| Compound | Space group | Case | Functional | Remark | Ionization potential [eV] | experiment |
|---|---|---|---|---|---|---|
| Pb<sub>5</sub>S<sub>4</sub>Se | #12 | (100) slab, t<sub>film</sub> = 6.2 Å | HSE06@PBE | doubtful: the step to a band edge, which was taken from another method's bands, may not hold here | 5.14 | - |
| InBNP | R3m | (11-20) surface, 5.1 Å film | DFT-HSE06 | - | 5.38 | - |
| Al<sub>2</sub>GaAs<sub>3</sub> | #156 | (11-20) slab, t<sub>film</sub> = 10.0 Å | HSE06@PBE | - | 5.60 | - |
| BiSb<sub>3</sub>Te<sub>6</sub> | #6 | free-standing 2D crystal, 2-layer | DFT (LDA) | - | 5.00 | - |
| KO<sub>3</sub>Cl | - | (010)-oriented film, slab thickness of about 11 Å | PBEsol+D3(BJ) | - | 6.75 | - |
| monoclinic indium monoselenide | #12 | free-standing 2D crystal, 2-layer | r2SCAN+D3(BJ) | - | 5.65 | - |
| r-BN | R3m | sheet, 2 layers | HSE06@PBE | doubtful | 6.56 | - |
| HfTiO<sub>4</sub> (hafnium titanate) | #119 | (100) slab, t<sub>film</sub> = 7.8 Å | DFT-PBE | - | 6.86 | - |
| GaSe | P-6m2 | sheet, 4 layers | PBE+D3(BJ) | - | 5.17 | GaSe (P-6m2): ionisation energy = 5.4 eV (ultraviolet photoemission in ultrahigh vacuum) |
| cubic cadmium fluoride | - | (110) slab, t<sub>film</sub> = 7.5 Å | DFT (LDA) | - | 7.71 | CdF2 (Fm-3m): ionisation energy = 11.7 eV (photoemission threshold, Ar-sputtered and annealed surface, UPS) |
| Al<sub>2</sub>PSb | #156 | (11-20) slab, t<sub>film</sub> = 6.1 Å | HSE06@PBE | - | 5.41 | - |
| MoSnCdO<sub>6</sub> | #149 | (11-20) slab, t<sub>film</sub> = 10.7 Å | DFT-PBE | - | 7.39 | - |
| In5N2P2As | I-4m2 | (100) surface, 5.9 Å film | DFT (LDA) | - | 4.97 | - |
| AlInP<sub>2</sub> | #31 | (100) slab, t<sub>film</sub> = 6.0 Å | DFT-r2SCAN | - | 5.74 | - |
| SnGeO<sub>4</sub> | #109 | (110) slab, t<sub>film</sub> = 4.6 Å | DFT-PBEsol | - | 8.21 | - |
| diamond cubic silicon | #227 | (001) slab, 21.7 Å layer with hydrogen surface passivation | HSE06@PBE | - | 5.11 | - |
| stishovite (SiO2) | P42/mnm | (001) surface, 6.7 Å film | HSE06@PBE | - | 8.35 | SiO2 (amorphous): ionisation energy = 9.4 eV |
| MoW<sub>2</sub>S<sub>3</sub>Se<sub>3</sub> | #8 | free-standing 2D crystal, layer number N = 1 | vdW-DF-cx | doubtful | 5.57 | - |
| SnPb<sub>4</sub>S<sub>2</sub>Te<sub>3</sub> | #166 | (11-20) slab, t<sub>film</sub> = 8.8 Å | DFT-r2SCAN | - | 4.80 | - |
| wurtzite SiGe | - | (10-10) slab, 6.8 Å layer with hydrogen surface passivation | DFT-PBEsol | - | 4.45 | - |
| Al<sub>2</sub>ScP<sub>3</sub> | #187 | (11-20) slab, t<sub>film</sub> = 3.6 Å | DFT-PBEsol | - | 5.14 | - |
| Ge<sub>2</sub>SSe | #11 | free-standing 2D crystal, 2-layer | DFT-PBEsol | - | 4.71 | Ge2SSe (alloy, Pnma): ionisation energy = 5.6 eV (XPS) |
| PtSeTe | #156 | free-standing 2D crystal, layer number N = 1 | PBE+D3(BJ) | doubtful | 4.76 | - |
| orthorhombic magnesium silicon nitride | - | (010) slab, t<sub>film</sub> = 16.2 Å | PBE+D3(BJ) | - | 5.61 | - |
| HgCd<sub>2</sub>S<sub>2</sub>Se | #156 | (11-20) slab, t<sub>film</sub> = 6.4 Å | DFT-PBE | - | 5.72 | - |
| Al<sub>6</sub>As<sub>5</sub>P | #8 | (010) slab, t<sub>film</sub> = 12.1 Å | DFT-PBE | - | 5.37 | - |
| PbSrF<sub>4</sub> | #166 | (11-20) slab, t<sub>film</sub> = 6.3 Å | HSE06@PBE | - | 7.11 | - |
| Ga<sub>2</sub>TeS | #160 | free-standing 2D crystal, 4-layer | SCAN | doubtful | 5.74 | - |
| Ga2TeSe | P3m1 | sheet, 3 layers | PBEsol+D3(BJ) | doubtful | 5.27 | - |
| Pb3Se2Te | Immm | (001) surface, 19.8 Å film | LAK | - | 4.58 | - |
| titanium dioxide(B) | - | (001) slab, t<sub>film</sub> = 6.3 Å | DFT (LDA) | - | 7.03 | TiO2 (P42/mnm): ionisation energy = 7.36 eV (single crystal, (001) face, photoelectron spectroscopy) |
| β-LiAsSe<sub>2</sub> | - | (010) slab, t<sub>film</sub> = 13.5 Å | DFT-PBE | - | 5.17 | - |